DFT results

Ga3InZn2Te8 (#5) | PET-MAD-S 1.6 (machine-learned potential) | G_Hill 20.82 GPa | Young's modulus (Voigt–Reuss–Hill average) 51.12 GPa | maximum zone-centre vibrational frequency of the computational cell 210.6 cm-1 | E_mix (ref. ZnIn2Te4 and ZnGa2Te4, both I-4) 2.479 meV per atom | VRH Poisson's ratio 0.228 | vL (polycrystal) 3.257 km s⁻¹
ordered Hf0.8Zr0.2S2 (#12) | MACE-MPA-0+D3(BJ) (machine-learned potential) | G_Hill 25.28 GPa | Young's modulus (Voigt–Reuss–Hill average) 64.13 GPa
SnPb6S7 (#166) | PET-MAD-S 1.6 (machine-learned potential) | G_Hill 27.45 GPa | Young's modulus (Voigt–Reuss–Hill average) 70.78 GPa | single-crystal elastic constant C11 91.16 GPa | single-crystal elastic constant C12 32.05 GPa | single-crystal elastic constant C13 44.72 GPa | single-crystal elastic constant C33 78.00 GPa
Ni4MoV (#12) | PET-OMat-S (machine-learned potential) | G_Hill 92.61 GPa | Young's modulus (Voigt–Reuss–Hill average) 242.3 GPa
La3In4I (I4/mcm) | MACE-MPA-0 (machine-learned potential) | G_Hill 27.46 GPa | Young's modulus (Voigt–Reuss–Hill average) 69.91 GPa | single-crystal elastic constant C11 88.23 GPa | single-crystal elastic constant C12 26.96 GPa | single-crystal elastic constant C13 31.93 GPa | single-crystal elastic constant C33 106.8 GPa
Ni2Pt3Co3 (#160) | EAM (force field) | G_Hill 61.64 GPa | Young's modulus (Voigt–Reuss–Hill average) 167.4 GPa | single-crystal elastic constant C11 290.5 GPa | single-crystal elastic constant C12 157.0 GPa | single-crystal elastic constant C13 140.3 GPa | single-crystal elastic constant C33 309.9 GPa
ordered Sn0.5Si0.5C (#115) | vdW-DF-cx | G_Hill 118.1 GPa | Young's modulus (Voigt–Reuss–Hill average) 284.8 GPa | E_mix (ref. SiC and SnC, both F-43m) 98.78 meV per atom | VRH Poisson's ratio 0.206 | vL (polycrystal) 7.711 km s⁻¹ | transverse acoustic velocity vT in polycrystalline form 4.694 km s⁻¹
Sc6YN7 (#166) | MACE-MPA-0 (machine-learned potential) | G_Hill 153.5 GPa | Young's modulus (Voigt–Reuss–Hill average) 360.0 GPa | single-crystal elastic constant C11 389.2 GPa | single-crystal elastic constant C12 82.34 GPa | single-crystal elastic constant C13 73.85 GPa | single-crystal elastic constant C33 410.3 GPa
ReLiSrBaO6 (#216) | SevenNet-l3i5 (machine-learned potential) | G_Hill 42.60 GPa | Young's modulus (Voigt–Reuss–Hill average) 110.2 GPa | maximum zone-centre vibrational frequency of the computational cell 790.8 cm-1 | VRH Poisson's ratio 0.293 | vL (polycrystal) 4.766 km s⁻¹ | transverse acoustic velocity vT in polycrystalline form 2.577 km s⁻¹
Zn3Be3S4Se2 (#8) | SevenNet-0 (machine-learned potential) | G_Hill 34.86 GPa | Young's modulus (Voigt–Reuss–Hill average) 90.01 GPa
NiCoGeSi (#25) | PET-OMat-S (machine-learned potential) (remark: doubtful: it relaxed to a cell whose proportions differ from the given one's by over 8%) | G_Hill 46.95 GPa | Young's modulus (Voigt–Reuss–Hill average) 128.6 GPa | VRH Poisson's ratio 0.370 | vL (polycrystal) 5.550 km s⁻¹ | transverse acoustic velocity vT in polycrystalline form 2.522 km s⁻¹ | elastic Debye temperature θD 366.9 K
Ge3Sn2SiN8 (#6) | PET-MAD-S 1.6 (machine-learned potential) | G_Hill 60.35 GPa | Young's modulus (Voigt–Reuss–Hill average) 161.8 GPa | maximum zone-centre vibrational frequency of the computational cell 945.8 cm-1 | E_mix (ref. Ge3Si3N8 and Ge3Sn3N8, both Pm) 15.83 meV per atom
GaAs | GGA-PBEsol | G_Hill 43.02 GPa | Young's modulus (Voigt–Reuss–Hill average) 106.9 GPa | single-crystal elastic constant C11 108.9 GPa | single-crystal elastic constant C12 49.08 GPa | single-crystal elastic constant C44 54.90 GPa; vs lab value: shear modulus 46.6 GPa, Young's modulus 116 GPa, C11 118.8 GPa (single crystal, 298 K, adiabatic), C12 53.2 GPa (zincblende, single crystal, pure), C44 60 GPa (zincblende, 298 K)
In2Al2PAs3 (#25) | GGA-PBE | G_Hill 33.29 GPa | Young's modulus (Voigt–Reuss–Hill average) 84.42 GPa | E_mix (ref. In4PAs3 and Al4PAs3, both Pmm2) 16.07 meV per atom | VRH Poisson's ratio 0.268 | Vickers hardness (empirical model) 5.027 GPa | vL (polycrystal) 4.898 km s⁻¹
GaAlInScO6 (#146) | MACE-MPA-0 (machine-learned potential) | G_Hill 82.24 GPa | Young's modulus (Voigt–Reuss–Hill average) 214.7 GPa | single-crystal elastic constant C11 322.6 GPa | single-crystal elastic constant C12 148.9 GPa | single-crystal elastic constant C13 112.2 GPa | single-crystal elastic constant C33 272.5 GPa
ordered InTe0.5Se0.5 (#160) | PBE+D3 (remark: doubtful) | G_Hill 12.44 GPa | Young's modulus (Voigt–Reuss–Hill average) 32.09 GPa | single-crystal elastic constant C11 55.18 GPa | single-crystal elastic constant C12 17.88 GPa | single-crystal elastic constant C13 13.42 GPa | single-crystal elastic constant C33 35.31 GPa
TaMnSi4 (C2/m) | PET-OMat-S (machine-learned potential) | G_Hill 128.4 GPa | Young's modulus (Voigt–Reuss–Hill average) 309.6 GPa
ordered CdS0.25Te0.75 (#25) | PET-OMat-S+D3(BJ) (machine-learned potential) | G_Hill 13.15 GPa | Young's modulus (Voigt–Reuss–Hill average) 35.79 GPa | maximum zone-centre vibrational frequency of the computational cell 253.3 cm-1 | VRH Poisson's ratio 0.361 | vL (polycrystal) 3.287 km s⁻¹ | transverse acoustic velocity vT in polycrystalline form 1.532 km s⁻¹
In2Al2CdMgS8 (#44) | PET-OMAD-S (machine-learned potential) | G_Hill 26.68 GPa | Young's modulus (Voigt–Reuss–Hill average) 71.42 GPa | maximum zone-centre vibrational frequency of the computational cell 383.8 cm-1 | E_mix (ref. MgCdIn4S8 and MgCdAl4S8, both F-43m) 13.82 meV per atom | VRH Poisson's ratio 0.339 | vL (polycrystal) 5.309 km s⁻¹
Pt4Ni3 (Cm) | PET-OMat-S (machine-learned potential) | G_Hill 74.03 GPa | Young's modulus (Voigt–Reuss–Hill average) 199.5 GPa
TiGe2O6 (#5) | DFT-LDA | G_Hill 15.56 GPa | Young's modulus (Voigt–Reuss–Hill average) 39.27 GPa | maximum zone-centre vibrational frequency of the computational cell 948.9 cm-1 | E_mix (ref. GeO2 and TiO2, both P3221) -6.264 meV per atom | VRH Poisson's ratio 0.262 | vL (polycrystal) 3.557 km s⁻¹
ordered Si0.375Ge0.625 (#215) | GFN1-xTB (tight binding) | G_Hill 37.61 GPa | Young's modulus (Voigt–Reuss–Hill average) 96.47 GPa | alloy formation energy referenced to the Fd-3m phases of silicon and germanium -46.25 meV per atom | VRH Poisson's ratio 0.282 | Vickers hardness (empirical model) 5.679 GPa | vL (polycrystal) 5.595 km s⁻¹
Au5Fe3 (#10) | PET-OMat-S (machine-learned potential) | G_Hill 25.50 GPa | Young's modulus (Voigt–Reuss–Hill average) 71.82 GPa | maximum zone-centre vibrational frequency of the computational cell 192.2 cm-1
Sb4SeS2Te3 (#1) | PET-OMAD-S+D3(BJ) (machine-learned potential) | G_Hill 21.19 GPa | Young's modulus (Voigt–Reuss–Hill average) 55.24 GPa | maximum zone-centre vibrational frequency of the computational cell 231.4 cm-1 | E_mix (ref. Sb4S3Te3 and Sb4Se3Te3, both P1) 0.774 meV per atom
zinc blende AlN | GGA-PBEsol | G_Hill 118.7 GPa | Young's modulus (Voigt–Reuss–Hill average) 297.4 GPa | single-crystal elastic constant C11 286.1 GPa | single-crystal elastic constant C12 157.5 GPa | single-crystal elastic constant C44 178.8 GPa | VRH Poisson's ratio 0.253; vs lab value: AlN (P63mc): shear modulus 137 GPa (ceramic, 298 K, hot-pressed), Young's modulus 330 GPa (substrate ceramic), Poisson's ratio 0.25 (ceramic, hot-pressed)
ordered Zn0.75Cd0.25O (#221) | SevenNet-l3i5 (machine-learned potential) | G_Hill 54.10 GPa | Young's modulus (Voigt–Reuss–Hill average) 145.8 GPa | maximum zone-centre vibrational frequency of the computational cell 507.6 cm-1 | VRH Poisson's ratio 0.348 | vL (polycrystal) 5.801 km s⁻¹ | transverse acoustic velocity vT in polycrystalline form 2.803 km s⁻¹
Mo5W2 (#12) | EAM (force field) | G_Hill 133.0 GPa | Young's modulus (Voigt–Reuss–Hill average) 346.4 GPa
Ni2Fe2Mn (#107) | MEAM (force field) | G_Hill 56.62 GPa | Young's modulus (Voigt–Reuss–Hill average) 152.7 GPa | single-crystal elastic constant C11 281.5 GPa | single-crystal elastic constant C12 84.85 GPa | single-crystal elastic constant C13 139.8 GPa | single-crystal elastic constant C33 220.0 GPa
GaAl2In5P3Sb5 (#6) | SevenNet-l3i5 (machine-learned potential) | G_Hill 19.87 GPa | Young's modulus (Voigt–Reuss–Hill average) 52.12 GPa | maximum zone-centre vibrational frequency of the computational cell 382.6 cm-1 | E_mix (ref. In5Ga3P3Sb5 and In5Al3P3Sb5, both Pm) -0.274 meV per atom | VRH Poisson's ratio 0.311 | Vickers hardness (empirical model) 3.001 GPa
HfSnS2Se2 (Cm) | PET-OMAD-S (machine-learned potential) | G_Hill 23.52 GPa | Young's modulus (Voigt–Reuss–Hill average) 58.40 GPa | VRH Poisson's ratio 0.242
Al2Mg5 (#12) | PET-MAD-S 1.6 (machine-learned potential) | G_Hill 24.78 GPa | Young's modulus (Voigt–Reuss–Hill average) 63.18 GPa | maximum zone-centre vibrational frequency of the computational cell 323.8 cm-1 | VRH Poisson's ratio 0.275 | vL (polycrystal) 6.359 km s⁻¹ | transverse acoustic velocity vT in polycrystalline form 3.544 km s⁻¹
ordered In0.8Ga0.2Sb (#44) | GGA-PBEsol (remark: doubtful) | G_Hill 19.28 GPa | Young's modulus (Voigt–Reuss–Hill average) 50.47 GPa | VRH Poisson's ratio 0.309 | Vickers hardness (empirical model) 2.911 GPa | vL (polycrystal) 3.512 km s⁻¹ | transverse acoustic velocity vT in polycrystalline form 1.846 km s⁻¹